DFT results

As measured, NbAs (I41md) has a volume of 17.39 Å³/atom (diffraction). When NbAs (P63mc) is calculated with PET-MAD-S 1.6 (machine-learned potential) (remark: doubtful: it relaxed to a cell whose proportions differ from the given one's by over 8%), the mean atomic volume is 22 Å³/atom. We ran PBE+U on K2MnF5 (C2/m) and found that its unit-cell edge length a is 13.00 angstrom, its cell length b is 5.949 angstrom, its lattice parameter c is 7.510 angstrom and its β angle of the conventional unit cell is 116.8 °. We ran DFT-PBE on VNb2TaC4 (R3m) (+1.5% uniaxial strain along [0001], other dimensions held) and found that its near-Fermi-level density of states (DOS, window half-width ≈ 0.2 eV) is 0.414 states/eV per atom, its E_strain is 3.764 meV per atom and its stress along the uniaxial loading direction (positive for tension) is 7.740 GPa. We ran PET-OMat-S (machine-learned potential) on Zr2SeTe3 (P-6m2) (P3m1 order with 15% unlike pairs) (remark: doubtful: it includes the strain energy of another functional's geometry) and found that its E_f is -0.9 eV/atom. We ran DFT-PBEsol on LuReNiAl (F-43m) (+1.2% biaxial strain in the (001) plane) and found that its near-Fermi-level density of states (DOS, window half-width ≈ 0.2 eV) is 0.808 states/eV per atom, its E_strain is 2.245 meV per atom and its average in-plane normal stress (+ tensile, − compressive) is 1.987 GPa. We ran DFT (LDA) on Ir2Au2Ga3Si3 (Pm) (on the lattice of Ir2Au2Ga3Al3) and found that its near-Fermi-level density of states (DOS, window half-width ≈ 0.2 eV) is 0.338 states/eV per atom. We ran Stillinger-Weber (force field) on Cd2SSe (P3m1) (+2.25% biaxial strain in the (0001) plane, other dimensions held) and found that its E_strain is 11.29 meV per atom and its average in-plane normal stress (+ tensile, − compressive) is 2.948 GPa. We ran DFT-PBEsol on Na3Bi (Fm-3m) and found that its Hill-averaged shear modulus G_H is 10.08 GPa, its Young's modulus (Voigt–Reuss–Hill average) is 25.94 GPa, its C11 is 23.67 GPa, its C12 is 18.56 GPa, its C44 is 22.79 GPa and its Poisson's ratio (Voigt–Reuss–Hill average) is 0.287. When Cd3S2Te (P3m1) is calculated with DFT-PBE, the lowest zone-center optical phonon frequency (negative if imaginary) is 23.85 cm⁻¹. We ran HSE06@PBE on MoSeS (P-3m1) and found that its calculated smallest valence-to-conduction band gap at the same k-point is 1.303 eV. When Mg5Cd3S8 (P222) is calculated with DFT-r2SCAN, the calculated energy band gap is 3.0 eV. When ReFeAs (P-62m) is calculated with AM05, the near-Fermi-level density of states (DOS, window half-width ≈ 0.2 eV) is 0.745 states/eV per atom, the electron spin polarization in an energy window around E_F is 18.61 % and the highest spin moment of any atom is 0.302 Bohr magnetons. We ran DFT-PBEsol on TeMoN3F3 (Cm) (on the lattice of WMoN3F3) and found that its calculated energy band gap is 0.3 eV. When MnZnSb2O7 (C2) (+1.6% uniaxial strain along [010]) is calculated with HSEsol, the calculated energy band gap is 1.6 eV. When V2WMoTe8 (P3m1) (-0.5% biaxial strain in the (0001) plane) is calculated with rev-vdW-DF2, the net magnetic moment μ is 0.1 μB/atom. When Al4P2AsSb (Pmm2) is calculated with DFT (LDA), the mean atomic volume is 23 Å³/atom. When CaNi4O8 (R-3m) (-3.6% biaxial strain in the (0001) plane) is calculated with DFT-PBE, the net magnetic moment μ is 0.1 μB/atom. We ran BLYP on a freestanding sheet of Sb2S3 (-1.6% uniaxial strain along a shortest lattice vector) and found that its IP is 5.6 eV. We ran PBE+D3(BJ) on InAlSb2 (Amm2) (remark: doubtful: it relaxed to a cell whose proportions differ from the given one's by over 8%) and found that its mean atomic volume is 25 Å³/atom. We ran vdW-DF2 on NaSbO3 (P4/mbm) (remark: doubtful) and found that its directional harmonic mean hole mass ⟨1/m_h*⟩⁻¹ is 1.354 m0. We ran DFT-r2SCAN on PbSnZr2O6 (P4/mmm) and found that its calculated smallest valence-to-conduction band gap at the same k-point is 2.431 eV. When BiSbTe3 (R3m) (-3% uniaxial strain along [11-20]) is calculated with PBE+D3(BJ), the lattice parameter c is 30.35 angstrom, the crystallographic density D_x is 7.381 g/cm^3, the mean nearest-neighbour (NN) spacing is 3.047 angstrom, the minimum first-shell distance around Te is 2.994 angstrom, the maximum first-shell Te–neighbour separation r_max is 3.228 angstrom and the ⟨ε_⊥⟩ is 0.970 %. When ZrWS2 (Pmm2) is calculated with RPBE (remark: doubtful: it includes the strain energy of another functional's geometry), the E_f is -0.6 eV/atom. We ran PET-MAD-S 1.6 (machine-learned potential) on ScGeInTe4 (I-4m2) (remark: without LO-TO splitting) and found that its highest phonon wavenumber at q = 0 (without LO–TO splitting) is 195 cm⁻¹.